Simulation summary

r2SCANh run on Ag₁₆PtUTa₁₄O₄₈ (#148) finished: calculated band gap = 2.44 eV
r2SCAN+rVV10 run on FeTe (#36) finished: calculated band gap = 0.39 eV
HSE06 hybrid DFT run on LiVO2 (Cm) finished: calculated band gap = 2.55 eV
HSE06 hybrid DFT run on Zn₄O(AsO₄)₂ (#14) finished: calculated band gap = 3.80 eV
r2SCAN meta-GGA run on Hf₅In₂B₈ (#166) finished: calculated band gap = 0.00 eV
r2SCAN+D4 run on La₅Pt₂Bi₅ (#164) finished: calculated band gap = 0.00 eV
HSEsol run on Be₅O₄Te (#113) finished: calculated band gap = 2.13 eV
r2SCAN meta-GGA run on LiMn2Si2Te6 (P312) finished: calculated band gap = 0.00 eV
r2SCAN meta-GGA run on AcTeBr (#62) finished: calculated band gap = 3.05 eV
HSE06 hybrid DFT run on Lu8Hf3Se18 (C2) finished: calculated band gap = 2.04 eV
HSE06 hybrid DFT run on Cs₂YBiS₄ (#13) finished: calculated band gap = 3.01 eV
r2SCAN meta-GGA run on AuGe2 (Cmcm) finished: calculated band gap = 0.00 eV
PBE0 run on SrCdB₂O₅ (#15) finished: calculated band gap = 5.84 eV
HSE06 hybrid DFT run on NaCaO(OH) (#63) finished: calculated band gap = 3.82 eV
G0W0 with spin-orbit coupling run on Li2SnO3 (Fddd) finished: calculated band gap = 6.06 eV
HSE06 hybrid DFT run on Cu3VO4 (C2/c) finished: calculated band gap = 1.58 eV; vs measured: Cu3VO4 (I-42m): optical gap 1.17 eV (roughly, at an unstated temperature, by diffuse reflectance, on a powder)
DFT (PBEsol) run on Ni₄Cu₁₄Be₁₆TlBi (#99) finished: calculated band gap = 0.00 eV
HSE06+D3 run on SrI₂ (#164) finished: calculated band gap = 4.46 eV
r2SCAN meta-GGA run on CrGe₂ (#140) finished: calculated band gap = 0.00 eV
HSE06 hybrid DFT run on SrAu₂TiO₄ (#15) finished: calculated band gap = 2.60 eV
r2SCAN+U+rVV10 run on NaCrF₆ (#62) finished: calculated band gap = 0.89 eV
r2SCAN meta-GGA run on NaSc₅N₅ (#123) finished: calculated band gap = 0.00 eV
HSE06 hybrid DFT run on BeGa₂P₂Se (#31) finished: calculated band gap = 2.35 eV
an optimally tuned hybrid with spin-orbit coupling run on BaTeI (#71) finished: calculated band gap = 2.20 eV
DFT (PBEsol) run on YPt4Ge3 (P4/mmm) finished: calculated band gap = 0.00 eV
DD-RSH-CAM with spin-orbit coupling run on La₂BeGeO₆ (#225) finished: calculated band gap = 5.84 eV
HSE06+D3 run on CaCdIn(OH)S₃ (#160) finished: calculated band gap = 2.03 eV
HSE06 hybrid DFT run on Be₃AlAsTe₃ (#156) finished: calculated band gap = 2.48 eV
G0W0 with spin-orbit coupling run on W₁₈CS₃₅ (#156) finished: calculated band gap = 0.86 eV
r2SCAN meta-GGA run on YHfSb (I4/mmm) finished: calculated band gap = 0.00 eV
HSE06 hybrid DFT run on Sr3(BO3)P (P63/mmc) finished: calculated band gap = 2.91 eV
r2SCAN+rVV10 run on Zr₂SeS₃ (#44) finished: calculated band gap = 0.46 eV